Computed values

Task: estimate the HSE06+D3 result for IrSeF in P3m1, No. 156.
Answer: unit-cell parameter a 3.463 Å, unit cell dimension c 4.927 Å, density 9.419 g/cm^3, average nearest-neighbor distance ⟨dNN⟩ 2.317 Å and average distance d_avg from Se to the 3 nearest atoms 2.358 Å

Experiment gives SrSb2 (P21/m) a = 4.887, b = 4.28, c = 9.177 Å (experimental cell quoted from ICSD entry 52307, on the paper's own axes).
Task: estimate the DFT (r2SCAN) result for SrSb2 in P21/m, No. 11.
Answer: unit-cell parameter a 4.934 Å, b 4.337 Å, unit cell dimension c 9.344 Å, density 5.628 g/cm^3, average nearest-neighbor distance ⟨dNN⟩ 3.092 Å and cell angle beta (conventional cell) 102.2 deg

Task: estimate the DFT (r2SCAN) result for BaPb2 in P-3m1, No. 164.
Answer: unit-cell parameter a 4.925 Å, unit cell dimension c 5.428 Å, density 8.035 g/cm^3, average nearest-neighbor distance ⟨dNN⟩ 3.249 Å and average distance d_avg from Ba to the 6 nearest atoms 3.524 Å

As measured, CuAsS (Pnma) has a = 11.356, b = 3.754, c = 5.453 Å (diffraction, on the paper's own axes). As measured, CuAsS (lautite, Pna21) has a density of 4.9 g/cm³.
Q: What does DFT (r2SCAN) give for lautite (CuAsS)?
A: The unit-cell parameter a is 11.34 Å, the b is 3.770 Å, the unit cell dimension c is 5.409 Å, the density is 4.899 g/cm^3, the average nearest-neighbor distance ⟨dNN⟩ is 2.270 Å and the average distance d_avg from Cu to the 4 nearest atoms is 2.308 Å.

Task: estimate the DFT (r2SCAN) result for Cr5Sn in Cmmm, No. 65.
Answer: unit-cell parameter a 4.089 Å, b 9.018 Å, unit cell dimension c 4.129 Å, density 8.259 g/cm^3, average nearest-neighbor distance ⟨dNN⟩ 2.470 Å and average distance d_avg from Sn to the 14 nearest atoms 2.738 Å

In experiments on Nb3Al (Pm-3n), a = 5.19 Å (A15) and the density is 7.3 g/cm³ (A15).
Q: What does DFT (r2SCAN) give for Cr3Si-type triniobium aluminide?
A: The unit-cell parameter a is 5.180 Å, the density is 7.305 g/cm^3, the average nearest-neighbor distance ⟨dNN⟩ is 2.666 Å and the average distance d_avg from Al to the 12 nearest atoms is 2.896 Å.

Q: What does DFT (PBEsol) give for Sn6TeSe in Pmm2, No. 25 ((2,2) superlattice) (remark: doubtful: differences from other cells or methods may come from unequal k-meshes, smearings or other settings)?
A: The unit-cell parameter a is 4.326 Å and the b is 6.033 Å.

Q: What does DFT (r2SCAN) give for NbRu3 in P63/mmc, No. 194?
A: The unit-cell parameter a is 5.551 Å, the unit cell dimension c is 4.354 Å, the density is 11.32 g/cm^3, the average nearest-neighbor distance ⟨dNN⟩ is 2.701 Å and the average distance d_avg from Ru to the 12 nearest atoms is 2.738 Å.

Task: estimate the DFT (r2SCAN) result for AuIn in Pnma, No. 62.
Answer: unit-cell parameter a 7.010 Å, b 3.870 Å, unit cell dimension c 6.268 Å, density 12.18 g/cm^3, average nearest-neighbor distance ⟨dNN⟩ 2.814 Å and average distance d_avg from Au to the 8 nearest atoms 2.878 Å

Q: What does DFT (r2SCAN) give for CoNi in P4/nmm, No. 129?
A: The unit-cell parameter a is 2.470 Å, the unit cell dimension c is 6.963 Å, the density is 9.193 g/cm^3, the average nearest-neighbor distance ⟨dNN⟩ is 2.460 Å and the average distance d_avg from Co to the 12 nearest atoms is 2.464 Å.

Q: What does r2SCAN+D3(BJ) give for a 2D sheet of InGaSSe2 (bilayer, parallel stacking, Se over In)?
A: The unit-cell parameter a is 3.878 Å, the average nearest-neighbor distance ⟨dNN⟩ is 2.429 Å, the thickness d from the bottommost to the topmost atom is 15.70 Å and the distance between the centres of the two layers is 9.437 Å.

Q: What does DFT (r2SCAN) give for SrPd2GaSi in P4/nmm, No. 129?
A: The unit-cell parameter a is 4.356 Å, the unit cell dimension c is 10.10 Å, the density is 6.903 g/cm^3, the average nearest-neighbor distance ⟨dNN⟩ is 2.653 Å and the average distance d_avg from Pd to the 4 nearest atoms is 2.519 Å.

Experiment gives SiO2 (P41212) a = 4.972, c = 6.922 Å (α-cristobalite) and a density of 2.3 g/cm³ (cristobalite, listed as specific gravity).
Task: estimate the hybrid DFT (HSE06) result for alpha-cristobalite SiO2 in P41212.
Answer: unit-cell parameter a 5.075 Å, unit cell dimension c 7.096 Å, density 2.184 g/cm^3, average nearest-neighbor distance ⟨dNN⟩ 1.608 Å and average distance d_avg from Si to the 4 nearest atoms 1.609 Å

Task: estimate the DFT (r2SCAN) result for Ti2AlO in P63/mmc, No. 194.
Answer: unit-cell parameter a 2.893 Å, unit cell dimension c 14.13 Å, density 4.499 g/cm^3, average nearest-neighbor distance ⟨dNN⟩ 2.290 Å and average distance d_avg from Al to the 12 nearest atoms 2.831 Å

Task: estimate the DFT (r2SCAN) result for MgTiIrZn in F-43m.
Answer: unit-cell parameter a 6.229 Å, density 9.062 g/cm^3, average nearest-neighbor distance ⟨dNN⟩ 2.697 Å and average distance d_avg from Ti to the 8 nearest atoms 2.697 Å

Task: estimate the DFT (r2SCAN) result for PdCu4Au2 in P-4m2.
Answer: unit-cell parameter a 3.743 Å, unit cell dimension c 7.389 Å, density 12.10 g/cm^3, average nearest-neighbor distance ⟨dNN⟩ 2.568 Å and average distance d_avg from Cu to the 8 nearest atoms 2.622 Å

Q: What does DFT (r2SCAN) give for Hf2HgN in P63/mmc, No. 194?
A: The unit-cell parameter a is 3.273 Å, the unit cell dimension c is 14.28 Å, the density is 14.33 g/cm^3, the average nearest-neighbor distance ⟨dNN⟩ is 2.437 Å and the average distance d_avg from Hg to the 12 nearest atoms is 3.152 Å.

Q: What does DFT (PBEsol) give for Au2Ga in I4/mmm (remark: doubtful: the k-mesh, or the interpolation on it, may be too coarse)?
A: The unit-cell parameter a is 3.390 Å, the unit cell dimension c is 8.710 Å and the average distance d_avg from Ga to the 14 nearest atoms is 2.977 Å.

Q: What does DFT (r2SCAN) give for Sc3GeS2 in Immm?
A: The unit-cell parameter a is 3.758 Å, the b is 5.318 Å, the unit cell dimension c is 11.32 Å, the density is 3.988 g/cm^3, the average nearest-neighbor distance ⟨dNN⟩ is 2.659 Å and the average distance d_avg from Ge to the 6 nearest atoms is 2.659 Å.

Task: estimate the DFT (r2SCAN) result for Fe2CoAl4 in I4/mmm.
Answer: unit-cell parameter a 5.619 Å, unit cell dimension c 5.669 Å, density 5.168 g/cm^3, average nearest-neighbor distance ⟨dNN⟩ 2.440 Å and average distance d_avg from Al to the 6 nearest atoms 2.440 Å

Q: What does DFT (r2SCAN) give for Y3ZnN in P4/mmm?
A: The unit-cell parameter a is 3.520 Å, the unit cell dimension c is 8.458 Å, the density is 5.485 g/cm^3, the average nearest-neighbor distance ⟨dNN⟩ is 2.581 Å and the average distance d_avg from Zn to the 8 nearest atoms is 3.057 Å.

Q: What does r2SCAN+D3(BJ) give for gold difluoride in Immm, No. 71?
A: The unit-cell parameter a is 3.448 Å, the density is 8.296 g/cm^3, the average nearest-neighbor distance ⟨dNN⟩ is 2.112 Å and the average distance d_avg from Au to the 4 nearest atoms is 2.112 Å.

In experiments on VIr (P4/mmm), a = 2.748, c = 3.651 Å (diffraction).
Q: What does DFT (r2SCAN) give for L10 VIr in P4/mmm?
A: The unit-cell parameter a is 2.743 Å, the unit cell dimension c is 3.641 Å, the density is 14.74 g/cm^3, the average nearest-neighbor distance ⟨dNN⟩ is 2.660 Å and the average distance d_avg from V to the 12 nearest atoms is 2.688 Å.

Q: What does DFT (r2SCAN) give for SrNiSnGe2 in I4mm, No. 107?
A: The unit-cell parameter a is 4.516 Å, the unit cell dimension c is 10.26 Å, the density is 6.514 g/cm^3, the average nearest-neighbor distance ⟨dNN⟩ is 2.623 Å and the average distance d_avg from Sr to the 17 nearest atoms is 3.439 Å.